DFT results

Crystal, Symmetry, System, measured, Method, Remark, Result
(100) In2GaAs3 surface, #119, 6.3 Å thin film, -, HSE03, -, electron affinity 4.49 eV
(0001) Fe3Co2 surface, #166, 12.3 Å thin film, -, EAM (force field), -, surface energy 2.17 J/m2
TaMoSe4, #12, -, -, optB88-vdW, doubtful: it includes the strain energy of another functional's geometry, formation energy -0.71 eV/atom
zinc-blende GaN, F-43m, "(110) surface, 9.6 Å film", -, r2SCAN, doubtful: it includes the strain energy of another functional's geometry, surface energy 1.98 J/m2
MoTaS4, #187, "neutral vacancy on the S sublattice (V_{S}) (next to 3 Ta), 24-atom supercell, referenced to the pure elements", -, rev-vdW-DF2, -, formation energy 3.06 eV
(11-20) In2AlSb3 surface, #156, 9.0 Å thin film, -, HSEsol, -, electron affinity 3.87 eV
KNaTe, Pnma, "(001) surface, 9.2 Å film", -, r2SCAN, -, mean distance to the nearest neighbour 3.157 Å; distance between the film's outermost nuclei 7.902 Å; shortest distance between two atoms 2.988 Å
Cd2SeS, #115, -, -, PBEsol, doubtful, static dielectric constant 11.3
(110) Cs2TlFeF6 surface, #225, 6.6 Å thin film, -, PBE, -, surface energy 0.16 J/m2
In2Al3GaSb2As4, C2, -, -, r2SCAN, -, mean electron effective mass 0.07 m_e
HfSTe, #156, "ultrathin sheet, 1-layer slab", -, LDA, doubtful, work function 5.01 eV
Ge5SiP6, #8, -, -, PBE+D3(BJ), -, volume 19.6 Å³/atom
quartz-type GeO2, -, -, "density 4.228 g/cm³ (hexagonal, α-quartz type), a = 4.987, c = 5.652 Å (alpha-quartz type, 300 K, diffraction)", PBE, -, density 4.023 g/cm³; mean distance to the nearest neighbour 1.767 Å; lattice constant a 5.093 Å; lattice constant c 5.768 Å; mean distance from Ge to its 4 nearest neighbours 1.770 Å
CoAl6, #139, -, -, PBEsol, -, density of states within about 0.4 eV of the Fermi level 0.435 states/eV per atom
wurtzite ZnO, #186, -, volume 11.80 Å³/atom (diffraction), PBE, -, volume 12.3 Å³/atom
HfZr2Ti2N5, #8, "B-for-N substitution (B_{N}) (next to 1 Hf, 1 Ti and 4 Zr), sublattice concentration 1/15", -, PBEsol, -, substitution energy 2.84 eV
(010) LaAu surface, #63, 17.0 Å thin film, -, r2SCAN, -, work function 2.71 eV
Fe3Co, #51, "Ni-for-Co substitution (Ni_{Co}), 25% Ni doping", -, PBEsol, doubtful, density of states within about 0.4 eV of the Fermi level 0.861 states/eV per atom
NbWSe3Te, #6, -, -, PBE+D3(BJ), -, lattice constant a 5.885 Å; lattice constant b 3.374 Å; lattice constant c 13.06 Å
(11-20) Al2PAs surface, #160, 6.0 Å thin film, -, PBE, -, electron affinity 5.08 eV
zincblende GaP, -, "As-for-P substitution (As_{P}), sublattice concentration 1/16", -, PET-MAD-S 1.6 (machine-learned potential), -, substitution energy 0.22 eV
YB2, -, "film with its surfaces parallel to the (11-20) planes, thickness of about 10 Å, with substitution of the outermost Y by Hf", -, LDA, -, density of states within about 0.2 eV of the Fermi level 0.553 states/eV per atom
Ti2N2ClBr, #25, "ultrathin sheet, number of layers: 2", -, PET-MAD-S 1.6+D3(BJ) (machine-learned potential), -, cleavage energy 0.29 J/m2
(101) CuO surface, #131, 10.1 Å thin film, -, PBEsol, -, mean distance to the nearest neighbour 1.874 Å; distance between the film's outermost nuclei 8.586 Å; shortest distance between two atoms 1.822 Å
(10-10) cinnabar-type CdTe surface, -, 13.1 Å thin film, CdTe (F-43m): electron affinity 4.28 eV, PBEsol, -, electron affinity 4.00 eV
(11-20) InAlSe3 surface, #161, 13.3 Å thin film, -, PBEsol, -, calculated smallest direct gap 0.860 eV
InGa2AlSb4, R3m, "(11-20) surface, 8.8 Å film", -, r2SCAN, -, ionization energy 4.86 eV
BaHgO2, R-3m, "(11-20) surface, 6.3 Å film", -, MACE-MPA-0+D3(BJ) (machine-learned potential), -, surface energy 0.57 J/m2
α-cristobalite-like CO2, P41212, "(100) surface, 8.1 Å film", -, r2SCAN, -, surface energy 0.22 J/m2
InCu3O2, #3, -, -, MACE-MPA-0+D3(BJ) (machine-learned potential), -, volume 14.7 Å³/atom
Hf3W3Al2C4, #156, -, -, PBE, -, density of states within about 0.4 eV of the Fermi level 0.370 states/eV per atom
Ag3Bi, Pm-3m, "Cd substituting for Bi, 1 in 8", -, PBEsol, doubtful: it includes the strain energy of another functional's geometry, substitution energy -0.67 eV